DFT results

In experiments on Cs2WCl6 (Fm-3m), the volume is 29.87 Å³/atom (293 K, diffraction). PW91 gives vacancy-ordered double perovskite Cs₂WCl₆ a volume of 32.5 Å³ per atom. PBE+D3(BJ) gives trigonal WMo₃Se₇Te in P3m1 a lattice constant a of 3.305 Å, a lattice constant c of 25.76 Å, a density of 7.850 g/cm³ and a mean distance to the nearest neighbour of 2.547 Å. optB88-vdW gives HfTaC2 in R-3m a volume of 11.7 Å³ per atom. In the lab, BaTiO3 (Pm-3m) shows a Young's modulus of 120 GPa (cubic, ceramic, above Tc), a C11 of 214 GPa (cubic), a C12 of 140 GPa (cubic) and a C44 of 108 GPa (cubic, single crystal, paraelectric phase). In the lab, BaTiO3 (P4mm) shows a shear modulus of 37 GPa (298 K). PBEsol predicts that cubic BaTiO3 in Pm-3m has a shear modulus (Hill average) of 116.5 GPa, a Young's modulus (Hill average) of 287.1 GPa, an elastic constant C11 of 314.6 GPa, an elastic constant C12 of 110.4 GPa and an elastic constant C44 of 127.3 GPa. MACE-MPA-0 (machine-learned potential) predicts that cubic Li₂PdIn in F-43m has a lowest optical phonon at the zone centre (negative if imaginary) of 129.7 cm⁻¹. RPBE predicts that tetragonal K₃NbO₈ in I-42m (+1.2% biaxial strain in the (100) plane) has a calculated band gap of 2.87 eV. In experiments on unstrained GaPO4 (P3121), the volume is 12.60 Å³/atom (173 K, diffraction). PBE gives α-GaPO₄ (+1.5% biaxial strain in the (0001) plane) a volume of 13.9 Å³ per atom. Measurements on La2CrO6 (C2/c) find a band gap of 2.39 eV (powder, diffuse reflectance absorption edge). PBE gives tetragonal La₂CrO₆ in I-42m a calculated band gap of 2.31 eV. PET-OMat-S (machine-learned potential) gives tetragonal Cu₄GaNbO₈ in I-4m2 (remark: without LO-TO splitting) a highest zone-center phonon frequency of 792 cm⁻¹. PBE+D3(BJ) predicts that hexagonal Ga₂TeSe in P-6m2 (+1.2% biaxial strain in the (0001) plane) has a lowest optical phonon at the zone centre (negative if imaginary) of 20.11 cm⁻¹. PBEsol predicts that tetragonal Sr₃CuFe₂O₆ in P4/mmm has a formation energy of -1.93 eV per atom. PBE gives tetragonal FeCu₂PtNi₄ in P4mm a volume of 11.9 Å³ per atom. SevenNet-0 (machine-learned potential) predicts that trigonal TaW₃Se₄Te₄ in P3m1 (remark: doubtful: it includes the strain energy of another functional's geometry) has a formation energy of -0.42 eV per atom. PBEsol gives Th2Cu in I4/mcm (on the lattice of Th2Au) a lowest optical phonon at the zone centre (negative if imaginary) of 14.48 cm⁻¹. r2SCAN predicts that AgCuSn in I4/mmm (+2% uniaxial strain along [110], other dimensions held) has a mean distance to the nearest neighbour of 2.719 Å, a shortest distance from Ag to its first shell of neighbours of 2.701 Å and a longest distance from Ag to its first shell of neighbours of 3.019 Å. rev-vdW-DF2 gives trigonal Ge₂Ga₂O₅ in P-3m1 a hole mass (harmonic mean over directions) of 1.085 m_e. SevenNet-l3i5 (machine-learned potential) gives SrFePb2S6 in I-42m a formation energy of -0.23 eV per atom. MACE-MPA-0 (machine-learned potential) predicts that trigonal InAl₅N₅Sb in P3m1 (+2% biaxial strain in the (0001) plane, other dimensions held) has an energy relative to the unstrained cell of 10.82 meV/atom and a mean in-plane stress, positive in tension of 6.117 GPa. HSE06 predicts that orthorhombic TaNbN₂ in Imm2 has a calculated band gap of 0.85 eV. In experiments on unstrained Au2Pb (Fd-3m), the volume is 20.75 Å³/atom (diffraction). EAM (force field) predicts that cubic Laves phase Au₂Pb (-2% biaxial strain in the (001) plane) has a volume of 20.9 Å³ per atom. PBE predicts that Ge3Si in R3m (-3% biaxial strain in the (10-10) plane, other dimensions held) (remark: doubtful: the gap is so narrow that the bands may be inverted) has a mean electron effective mass of 0.09 electron masses. PBE predicts that a nanosheet of ZrS₂ has a lowest optical phonon at the zone centre (negative if imaginary) of 146.0 cm⁻¹. PBEsol predicts that Li8SnO6 in P63cm has a calculated smallest direct gap of 2.360 eV. SCAN gives hexagonal RuIr in P-6m2 (-1% biaxial strain in the (10-10) plane) a density of states within about 0.2 eV of the Fermi level of 0.763 states/eV per atom and a mean Fermi velocity of 6.161 10⁵ m/s. PBE+D4 gives hexagonal ZnSiN₂ in P-6m2 a density of states within about 0.2 eV of the Fermi level of 0.272 states/eV per atom and a mean Fermi velocity of 5.127 10⁵ m/s. MACE-MPA-0 (machine-learned potential) predicts that tetragonal Fe₂CoNi in I4/mmm has an elastic constant C44 of 109.6 GPa, a Poisson's ratio (Hill average) of 0.338, a longitudinal speed of sound in a polycrystal of 5.186 km/s, a transverse speed of sound in a polycrystal of 2.567 km/s and an elastic Debye temperature of 380.1 K. WC gives SrHfP2 in R-3m (at 2 GPa) a density of states within about 0.2 eV of the Fermi level of 0.155 states/eV per atom and a mean Fermi velocity of 6.121 10⁵ m/s. PBEsol gives tetragonal TaP in I4₁md (-2.4% uniaxial strain along [100]) a lowest optical phonon at the zone centre (negative if imaginary) of 143.4 cm⁻¹. PBEsol predicts that a nanosheet of Sn₂GeSe₆ (+1.5% biaxial strain in its plane) has an electron affinity of 5.48 eV. rev-vdW-DF2 predicts that hexagonal WReTe₄ in P-6m2 (at 4 GPa) has a lattice constant a of 3.495 Å, a lattice constant c of 13.31 Å, a density of 10.38 g/cm³, a mean distance to the nearest neighbour of 2.704 Å and a mean distance from the W site to its 6 nearest neighbours of 2.721 Å. PBE gives rhombohedral YTaAg₂Cu₈ in R3m a formation energy of -0.07 eV per atom. PBE predicts that orthorhombic TaNbAsP in Imm2 (+0.75% biaxial strain in the (001) plane) has a volume of 16.9 Å³ per atom.